| Crystal | Symmetry | Case | Method | Remark | Result | experiment |
|---|---|---|---|---|---|---|
| K2PtC2 | P-3m1 | +2% biaxial strain in the (0001) plane | GGA-PBEsol | - | strain energy per atom 2.948 meV per atom; half-trace of the in-plane stress tensor (compression negative) 1.047 GPa | - |
| Co3Ag intermetallic | #47 | (001) biaxial strain, ε∥ = +3%, ε⊥ = 0 | EAM (force field) | - | strain energy per atom 22.95 meV per atom; half-trace of the in-plane stress tensor (compression negative) 9.052 GPa | - |
| Hf2N2O | #36 | - | GGA-PBE | - | volume 20.1 Å^3/atom | - |
| L12 NbRu3 | - | at p = 2.5 GPa | MACE-MPA-0 (machine-learned potential) | - | lowest zone-center optical phonon frequency (negative if imaginary) 71.82 1/cm | - |
| Ta2Nb4C3 | Cm | - | r²SCAN | doubtful: it includes the strain energy of another functional's geometry | heat of formation -0.64 eV per atom | - |
| SnBr4 (tin(IV) bromide) | #14 | [010], [001] shear strain component = +1.5% | rev-vdW-DF2 | - | strain energy per atom 0.117 meV per atom; shear stress τ 0.069 GPa | - |
| Hf3NbS8 | P2/m | +1.5% uniaxial strain along [010] | r2SCAN+D3(BJ) | doubtful | D(E) averaged from about 0.4 eV below to about 0.4 eV above EF 0.246 states/eV per atom | - |
| SSe5Sn3 | #146 | under biaxial strain of -0.75% in the (0001) plane | PBE+D3(BJ) | - | computed Eg^dir 0.776 eV | unstrained SSe5Sn3 (alloy, P-3m1): optical gap 1.41 eV (300 K, piezoreflectance) |